Simulation summary

At the PBEsol level, ordered SnGe<sub>1.5</sub>Si<sub>0.5</sub>N<sub>4</sub> (Cm) shows a V/N of 10.8 Å³ per atom.
At the PBEsol level, Hf2TiNbN4 (R3m) (+1% biaxial strain in the (0001) plane) shows a V/N of 10.7 Å³ per atom.
At the PBEsol level, defect chalcopyrite CdGa<sub>2</sub>Te<sub>4</sub> (I-4) (+0.75% uniaxial strain parallel to [001]) shows a V/N of 31.3 Å³ per atom. When unstrained CdGa2Te4 (I-4) is measured, the volume is 31.32 Å³/atom (diffraction).
According to r2SCAN, ordered Ni<sub>2</sub>Si<sub>0.5</sub>Ge<sub>0.5</sub> (P-6m2) has a V/N of 11.1 Å³ per atom.
At the r²SCAN+rVV10 level, BeSO4 (F-43m) shows a V/N of 14.7 Å³ per atom. In experiments on BeSO4 (I-4), the volume is 11.59 Å³/atom (diffraction).
At the r²SCAN+rVV10 level, lead bismuth tantalum oxide (Pb<sub>2</sub>BiTaO<sub>6</sub>) (P4/mmm) shows a V/N of 15.1 Å³ per atom.
At the MACE-MPA-0+D3(BJ) (machine-learned potential) level, yttrium scandium aluminum oxide (YScAl<sub>2</sub>O<sub>6</sub>) (P-3m1) shows a V/N of 11.1 Å³ per atom.
According to PET-OMat-S (machine-learned potential), ordered PtNiGe<sub>0.5</sub>Si<sub>1.5</sub> (Pm) has a V/N of 14.1 Å³ per atom.
According to r²SCAN+SOC, cubic perovskite AlBiO<sub>3</sub> (Pm-3m) (under 2.5 GPa) has a V/N of 10.5 Å³ per atom.
At the PBE level, ordered Ge<sub>0.5</sub>Si<sub>2.5</sub>N<sub>4</sub> (I-4) (+1% biaxial strain parallel to (110)) shows a V/N of 10.2 Å³ per atom.
At the PBE level, MgGe<sub>2</sub>TeO<sub>6</sub> (Fm-3m) shows a V/N of 12.1 Å³ per atom.
According to MACE-MPA-0 (machine-learned potential), cubic SrHfO<sub>3</sub> has a V/N of 14.2 Å³ per atom.
According to PBEsol, potassium aluminum tantalum chloride (K<sub>4</sub>AlTaCl<sub>12</sub>) (R-3m) has a V/N of 26.9 Å³ per atom.
At the MACE-MPA-0 (machine-learned potential) level, the Ag-Pd-Ni-Sn compound Ag<sub>4</sub>PdNiSn<sub>2</sub> (Pm) (+1% biaxial strain parallel to (001)) shows a V/N of 17.9 Å³ per atom.
At the LDA level, ZnSnPAs (P3m1) shows a V/N of 22.9 Å³ per atom.
According to vdW-DF-cx, Tl3PBr6 (Fm-3m) has a V/N of 33.2 Å³ per atom.